Task: estimate the DFT-PBEsol result for WMoRh6 [P-6m2].
Answer: volume 13.9 Å³ per atom

Q: What does EAM (force field) give for Co2Cu3 [R-3m, rhombohedral] (-3% equibiaxial strain in (0001))?
A: The volume is 11.0 Å³ per atom.

Q: What does SevenNet-l3i5 (machine-learned potential) give for defect chalcopyrite CdGa2Te4 [I-4]?
A: The volume is 33.8 Å³ per atom.
Experimentally, CdGa2Te4 (I-4) has a volume of 31.32 Å³/atom (diffraction).

Task: estimate the DFT-r2SCAN result for La5O9Y [Cm, monoclinic].
Answer: volume 16.0 Å³ per atom

Task: estimate the DFT-PBEsol result for CoNiPt2Si4 [Pm, monoclinic].
Answer: volume 13.2 Å³ per atom

Q: What does DFT (LDA) give for ordered Na0.75Li0.25S [P-3m1, trigonal]?
A: The volume is 19.2 Å³ per atom.

Task: estimate the PET-OMAD-S (machine-learned potential) result for ordered In0.5Ga0.5N [P3m1, trigonal] (+1.5% equibiaxial strain in (11-20)).
Answer: volume 13.7 Å³ per atom

Q: What does DFT-PBEsol give for ordered Hf0.8Zr0.2N [R-3m, rhombohedral] (-1% equibiaxial strain in (0001))?
A: The volume is 11.3 Å³ per atom.

Q: What does DFT-PBEsol give for Hf3Zr3Al2N2 [Amm2] (+1.2% biaxial strain in the (100) plane)?
A: The volume is 17.0 Å³ per atom.

Q: What does r2SCAN+D3(BJ) give for cubic zinc sulphide?
A: The volume is 19.2 Å³ per atom.
When it is measured, the volume is 19.09 Å³/atom (diffraction).

Q: What does GFN1-xTB (tight binding) give for Mo3TaS6Se2 [P3m1] (-4.5% biaxial strain in the (0001) plane) (remark: doubtful: it relaxed to a cell whose proportions differ from the given one's by over 8%)?
A: The volume is 16.6 Å³ per atom.

Q: What does DFT-PBEsol give for ordered PbHf0.5Zr0.5O3 [Fm-3m, cubic]?
A: The volume is 14.0 Å³ per atom.

Q: What does DFT-PBEsol give for Li2AuSn [F-43m]?
A: The volume is 16.7 Å³ per atom.
As measured, Li2AuSn (F-43m) has a volume of 16.68 Å³/atom (diffraction).

Task: estimate the DFT-PBE result for CFe3Ti3 [Fd-3m, cubic].
Answer: volume 12.4 Å³ per atom

Q: What does DFT-PBE give for O6PtSeSr2 [I4/m, tetragonal]?
A: The volume is 13.0 Å³ per atom.

Q: What does CHGNet 0.3.0 (machine-learned potential) give for cesium silver bismuth chloride double perovskite [Fm-3m, cubic] (-1.2% equibiaxial strain in (111))?
A: The volume is 32.6 Å³ per atom.
In the lab, unstrained Cs2AgBiCl6 (Fm-3m) shows a volume of 31.43 Å³/atom (293 K, diffraction).

Q: What does rev-vdW-DF2 give for Ge2Sc2Te5 [P-3m1, trigonal]?
A: The volume is 28.5 Å³ per atom.

Q: What does SevenNet-0 (machine-learned potential) give for AlN6Sc5 [C2/m, monoclinic] (+1% equibiaxial strain in (001))?
A: The volume is 11.2 Å³ per atom.

Task: estimate the SevenNet-0 (machine-learned potential) result for cubic ETO (-1.2% equibiaxial strain in (110)).
Answer: volume 12.0 Å³ per atom
Experimentally, unstrained EuTiO3 (Pm-3m) has a volume of 11.91 Å³/atom (diffraction).

Q: What does PET-MAD-S 1.6 (machine-learned potential) give for BeHgS2 [P4/mmm, tetragonal]?
A: The volume is 17.5 Å³ per atom.

Q: What does PET-OMat-S (machine-learned potential) give for MgSe4Y2 spinel?
A: The volume is 28.5 Å³ per atom.

Q: What does PBE+D3(BJ) give for ordered Ta0.5Nb0.5SSe [P3m1, trigonal]?
A: The volume is 20.1 Å³ per atom.

Q: What does Stillinger-Weber (force field) give for Cd6HgTe7 [R3m, rhombohedral] (uniaxial strain ε = -1.5% along [0001])?
A: The volume is 33.7 Å³ per atom.

Task: estimate the PET-OMat-S (machine-learned potential) result for LaSb2 (lanthanum diantimonide) [Cmce, orthorhombic] (-2.4% equibiaxial strain in (001)).
Answer: volume 30.1 Å³ per atom

Q: What does PET-MAD-S 1.6 (machine-learned potential) give for ordered AuGaS1.5Se0.5 [Pm, monoclinic]?
A: The volume is 19.2 Å³ per atom.

Task: estimate the DFT-PBE result for 2H-LiNbS2 [P63/mmc, hexagonal] (uniaxial strain ε = -3.6% along [11-20]).
Answer: volume 15.7 Å³ per atom
When unstrained LiNbS2 (P63/mmc) is measured, the volume is 15.49 Å³/atom (diffraction).

Q: What does DFT-PBEsol give for ReW3 [Pm-3n, cubic]?
A: The volume is 15.6 Å³ per atom.

Q: What does DFT-PBE give for BNb4PTe2 [P-3m1, trigonal]?
A: The volume is 18.1 Å³ per atom.

Task: estimate the PET-OMAD-S (machine-learned potential) result for N8Nb3Ti4Zr [R3m, rhombohedral] (uniaxial strain ε = +1% along [0001]).
Answer: volume 10.1 Å³ per atom

Q: What does MACE-MPA-0 (machine-learned potential) give for CsInPd [F-43m, cubic] (pressurized to 1.5 GPa)?
A: The volume is 31.2 Å³ per atom.

Task: estimate the SevenNet-0 (machine-learned potential) result for ordered Na1.5Li1.5Bi [P3m1, trigonal].
Answer: volume 26.2 Å³ per atom

Task: estimate the PET-OMat-S (machine-learned potential) result for GdIr4Mg [F-43m, cubic].
Answer: volume 17.5 Å³ per atom